DFT results

According to HSE, CuIr2Zn in P4mm (uniaxial strain ∥ [100]: +0.75%) has a density of states N(E) averaged over approximately E_F ± 0.2 eV of 0.466 states/eV per atom, an average electron speed at the Fermi level of 4.969 10⁵ m/s, a strain energy E_s of 0.740 meV per atom and a uniaxial stress (+ tensile, − compressive) of 2.293 GPa.

At the GGA-PBEsol level, As4Ga2In5P3 in R3m shows an enthalpy of formation of -0.2 eV/atom.

According to GGA-PBEsol, Ge2PbTe3 in Cm (remark: without LO-TO splitting) has a highest Γ-point phonon frequency of 138 cm^-1.

At the r²SCAN level, Al6Ge2Pt in P-62m shows an enthalpy of formation of -0.2 eV/atom.

At the GGA-PBEsol level, Ti3Pt3Ge2C in I-4m2 (remark: doubtful) shows an electron band mass of 0.41 m_e.

At the r²SCAN level, BaNiSi in P4/nmm shows a density of states N(E) averaged over approximately E_F ± 0.4 eV of 0.696 states/eV per atom.

According to optB88-vdW, Ag in Fm-3m (biaxial ε_∥ = +3%, (111) plane) has a product of resistivity and electron mean free path in the ab plane of 8.996 10⁻¹⁶ Ω m², a (ρλ)_c of 8.651 10⁻¹⁶ Ω m² and an average in-plane normal stress (+ tensile, − compressive) of 4.357 GPa.

According to MS2, AgAlO2 in I-42d has a theoretical band gap E_g of 0.7 eV. When AgAlO2 (Pna21) is measured, the band gap is 2.83 eV.